DFT results

## Fe<sub>2</sub>Pd intermetallic (I4/mmm, no. 139), (001) slab
r2SCAN meta-GGA results
surface energy σ: 1.92 J m⁻²

## Cs<sub>2</sub>Au<sub>5</sub>In<sub>8</sub> intermetallic (P-3m1, no. 164)
r2SCAN meta-GGA results
calculated density: 8.18 g/cm3
formation energy ΔE<sub>cp</sub> relative to the most competing phases: 34 meV/atom
E<sub>coh</sub>: 2.81 eV atom⁻¹
density of states at the Fermi level: 0.34 per eV per atom

## praseodymium europium tantalum oxide PrEu<sub>2</sub>TaO<sub>6</sub> (P2<sub>1</sub>/c, no. 14)
hybrid HSE06, quasi-harmonic to first order results
HSE06 direction-averaged linear CTE at 300 K: 8.3 ppm/°C
average linear CTE (300–1000 K, HSE06): 9.2 ppm/°C
thermodynamic Grüneisen parameter at 300 K calculated with the HSE06 hybrid functional: 1.45
(∂P/∂T)_V at 300 K (HSE06): 3.36 MPa/K

## iron nickel silicide Fe<sub>2</sub>NiSi<sub>6</sub> (Immm, no. 71)
r2SCAN meta-GGA results
magnetization M: 0.00 Bohr magnetons per atom

## PtSiS3 (C2/m), (100) surface
r²SCAN+rVV10 results
surface energy σ: 0.17 J m⁻²

## La2MoO6 (I41/acd)
r²SCANh results
formation energy per atom: -3.18 eV atom⁻¹

## Na<sub>2</sub>Ga<sub>2</sub>SiP<sub>4</sub> (P-42<sub>1</sub>m, no. 113)
r2SCAN meta-GGA results
magnetization M: 0.00 Bohr magnetons per atom

## ZnAlON (P41212), (110) surface
r2SCAN meta-GGA results
surface energy σ: 1.08 J m⁻²

## SnSb<sub>2</sub>Te<sub>4</sub> (R3m, no. 160)
Boltzmann equation in r²SCAN+rVV10 results
remark: without scattering by electrons; metallic, and in good metals electrons carry most of the heat; the lattice part leaves out scattering by electrons, so may be too high
lattice thermal conductivity anisotropy ratio κ<sub>max</sub>/κ<sub>min</sub> at 300 K (BTE, r2SCAN): 3.39
lattice thermal conductivity along the least conductive direction at 300 K (BTE, r2SCAN): 0.47 W/(m K)
average lattice thermal conductivity at 300 K from the Boltzmann transport equation with r2SCAN: 1.21 W/(m K)
lab value: SnSb2Te4 (R-3m): thermal conductivity = 0.56 W/(m K) (320 K, less the electrons' part)

## TiNb<sub>3</sub>V<sub>7</sub>Mo intermetallic (R3m, no. 160)
r2SCAN meta-GGA results
V/N: 15.2 A^3/atom

## ZrSn2Se4 (R-3m)
r²SCAN+rVV10 results
computed E<sub>g</sub>: 0.00 eV

## Ag2Ni2(TeO3)3 (R3)
r²SCAN+U results
calculated density: 6.21 g/cm3
formation energy ΔE<sub>cp</sub> relative to the most competing phases: 138 meV/atom

## (01-12) W<sub>2</sub>Se<sub>3</sub>S surface (R3m, no. 160)
r²SCAN+rVV10 results
remark: may be polar
surface energy σ: 1.47 J m⁻²

## BeSi<sub>3</sub>As<sub>2</sub> (I-4m2, no. 119), temperature: 300
r2SCAN meta-GGA results
highest principal lattice thermal conductivity (LTC) at 300 K from an r2SCAN phonon BTE calculation: 85.60 W/(m K)
isotopically pure average lattice thermal conductivity at 300 K (r2SCAN, BTE): 75.52 W/(m K)
4ph scattering rate Γ<sub>4ph</sub> normalised by the total rate for heat-carrying modes at 300 K (BTE with r2SCAN force constants): 7.0 %
MFP below which phonons contribute 50% of κ<sub>lat</sub> at 300 K (r²SCAN, BTE): 215.8 nm
lattice thermal conductivity along the a axis at 300 K from the Boltzmann transport equation with r2SCAN: 85.60 W/(m K)
κ<sub>L</sub> along b at 300 K (r2SCAN, phonon BTE): 85.60 W/(m K)

## KHg2NbMo2Te2Se4 (Amm2), carriers: holes, per-atom: 0.1
r2SCAN meta-GGA results
r2SCAN superconducting transition temperature at a doping of 0.1 holes per atom: 5.4 K
anisotropic T<sub>c</sub> at a doping of 0.1 holes per atom (r2SCAN): 6.3 K
r2SCAN electron-phonon coupling constant λ at a doping of 0.1 holes per atom: 0.77
logarithmic average frequency of the Eliashberg function α²F(ω) from r2SCAN with 0.1 doped holes per atom: 11.4 meV

## NiF<sub>2</sub> (nickel difluoride) (Pbcn, no. 60)
HSE06 hybrid DFT results
site magnetic moment (max.): 1.76 Bohr magnetons
μ<sub>0M</sub>: 0.00 T
ferromagnetic stabilization energy relative to the lowest competing magnetic order: -17 meV per magnetic atom
lab value: NiF2 (rutile, P42/mnm): ordered moment = 2 μB (for Ni)

## tantalum vanadium oxide Ta<sub>2</sub>V<sub>4</sub>O<sub>9</sub> (P-3c1, no. 165)
r²SCAN+U results
computed Kane energy at the minimum direct band gap: 0.00 eV
computed absorption onset offset E<sub>onset</sub> − E<sub>g</sub>: 0.05 eV
birefringence (λ = 589 nm): 0.073
refractive index at 589 nm: 3.06

## rhenium carbide Re<sub>2</sub>C (P6<sub>3</sub>/mmc, no. 194)
Meep, on r²SCAN results
wire-grid polarisation extinction ratio for 365 nm light: 55.6 dB
WGP transmission T (λ = 365 nm): 56 %

## SrCa(O<sub>2</sub>)<sub>2</sub> (C2/m, no. 12), gap: HSE06, wavelength: 589, thickness: 500
r2SCAN meta-GGA results
computed Kane energy at the minimum direct band gap: 0.00 eV

## LaIrO3 (Pnma)
r2SCAN meta-GGA results
V/N: 12.7 A^3/atom

## manganese cobalt germanide Mn<sub>3</sub>Co<sub>4</sub>Ge (I4/mmm, no. 139)
DFT (PBEsol) results
mean spin polarization of the phonon-limited electrical conductivity: 100 %
maximum spin polarization of the phonon-limited current over all directions: 100 %
magnitude of the average transport spin polarization (electron–phonon scattering only): 100 %
phonon-limited electrical resistivity at 300 K in the lowest-resistivity direction: 40.81 μΩ-cm

## Al<sub>4</sub>SiSe<sub>2</sub> (P-3m1, no. 164)
a learned potential, on a structure that the potential relaxed and DFT didn't results
volume after relaxation with a machine-learning interatomic potential instead of DFT: 23.30 A^3/atom
MLIP formation energy (MLIP-relaxed structure, no DFT relaxation): -0.364 eV atom⁻¹
MLIP energy above competing phases (MLIP-relaxed structure, no DFT relaxation): 152 meV/atom

## neodymium scandium indium oxide Nd<sub>2</sub>ScInO<sub>6</sub> (P31m, no. 157)
r²SCAN+rVV10 results
remark: 4f moments left out
magnetization M: 0.00 Bohr magnetons per atom

## nickel aluminum oxide NiAlO<sub>2</sub> (C2/m, no. 12)
r2SCAN meta-GGA results
V/N: 9.8 A^3/atom